DFT results

DFT-r2SCAN run on TaSi4C5 (P3m1, trigonal), neutral antisite carbon on the silicon sublattice (C_Si) (site 3 of 4), 40-atom cell finished: average nearest-neighbor outward relaxation at the defect site = -0.205 Å, maximum host-atom displacement Δr_max = 0.221 Å
MS2 run on antifluorite lithium selenide, arsenic substituting for selenium (As_Se), 1 in 16 finished: total spin magnetic moment of the cell = 1 μ_B, highest spin moment of any atom = 0.227 μ_B
DFT-PBE run on C54 titanium disilicide (Fddd, orthorhombic), (001) surface, 8.6 Å film finished: γ_surf = 1.92 J m⁻²
MACE-MPA-0 (machine-learned potential) run on SrSO3 (P21/m), (010) surface, 7.9 Å film finished: γ_surf = 0.53 J m⁻²
DFT-PBEsol run on ScTaGa2As2 (F222, orthorhombic), (110) surface, 6.6 Å film finished: work function φ = 4.23 eV
DFT (LDA) run on ordered Hf0.8Zr0.2Se2 (C2/m, monoclinic), two-dimensional structure, 2 layers finished: harmonic mean of the directional hole effective masses = 0.158 m_0
MACE-MPA-0 (machine-learned potential) run on Li3TlTe3 (Pm-3m, cubic), cadmium substituting for thallium (Cd_Tl), 1 in 4 finished: energy of substitution = -0.31 eV
TPSS run on MgTi2O4 (Cmcm, orthorhombic) (remark: doubtful: it includes the strain energy of another functional's geometry) finished: formation energy = -2.88 eV per atom
DFT-r2SCAN run on pyrite iron diselenide, (001) surface, 5.7 Å film (remark: doubtful) finished: EA = 4.54 eV
DFT-PBE run on rocksalt titanium nitride, (001) surface, 4.2 Å film (remark: doubtful: it includes the strain energy of another functional's geometry) finished: γ_surf = 1.27 J m⁻²
PBE+D3(BJ) run on TiPb2S6 (P-3m1, trigonal), nitrogen substituting for sulfur (N_S) (site 1 of 3), 16.7% N finished: cell length a = 3.628 Å, unit-cell edge length c = 15.75 Å, average nearest-neighbor distance at the 3-coordinate dopant site = 2.311 Å, atomic volume change ΔΩ/Ω_0 = -9.157 %
MACE-MPA-0 (machine-learned potential) run on CoNiB (Fmmm, orthorhombic), (110) surface, 3.6 Å film finished: γ_surf = 2.43 J m⁻²
DFT-PBEsol run on BaTe2S (P-421m, tetragonal) finished: bulk modulus = 29 GPa
DFT-r2SCAN run on Sr2NiTeO6 (I4/m), K substituting for Sr, 1 in 10 (remark: not the ground state; doubtful: the moment doesn't fit the electron count, so bands are partly filled on this k-mesh) finished: total spin magnetic moment of the cell = 10.85 μ_B, highest spin moment of any atom = 1.734 μ_B
DFT-r2SCAN run on zeta-Fe2N-type ditungsten carbide, neutral oxygen in an interstitial position (O_i), 24-atom cell, W-rich (remark: doubtful: it includes the strain energy of another functional's geometry) finished: E_f = 0.32 eV
DFT-PBEsol run on cubic cadmium selenide (F-43m, cubic) finished: mean atomic volume = 28.2 A^3/atom [experimental value: CdSe (P63mc): volume 28.05 Å³/atom (diffraction)]
PET-MAD-S 1.6+D3(BJ) (machine-learned potential) run on BiSbTe3 (P2/m, monoclinic) finished: G_H = 15.69 GPa, VRH Young's modulus = 39.70 GPa, Hill-averaged Poisson ratio = 0.265
PBE+D3(BJ) run on InAlPAs (R3m), (11-20) surface, 8.2 Å film finished: valence band maximum below the vacuum level = 5.32 eV
DFT-PBEsol run on cobalt monoboride (Pnma, orthorhombic), (001) surface, 5.8 Å film finished: work function φ = 5.18 eV
rev-vdW-DF2 run on ordered PtS0.6Se1.4 (P3m1, trigonal), bromine substituting for selenium (Br_Se) (site 5 of 7), 4.76% Br finished: cell length a = 3.721 Å, unit-cell edge length c = 25.09 Å, average nearest-neighbor distance at the 3-coordinate dopant site = 2.676 Å, atomic volume change ΔΩ/Ω_0 = 1.125 %
DFT-PBEsol run on TiMoCo2Si2 (Pmc21), (010) surface, 6.9 Å film finished: work function φ = 4.11 eV
r²SCAN+D3(BJ)-ATM run on InGa3As4 (P-43m) finished: average electron effective mass = 0.04 m_0
HSEsol run on ordered Cd0.25Zn0.75O (P3m1, trigonal), (11-20) surface, 6.6 Å film finished: calculated electronic band gap = 2.57 eV [experimental value: Cd0.25Zn0.75O (alloy, P63mc): band gap 2.46 eV (film, near-band-edge luminescence)]
DFT-PBE run on cobalt antimony sulfide (P213, cubic), (001) surface, 8.8 Å film finished: γ_surf = 0.81 J m⁻²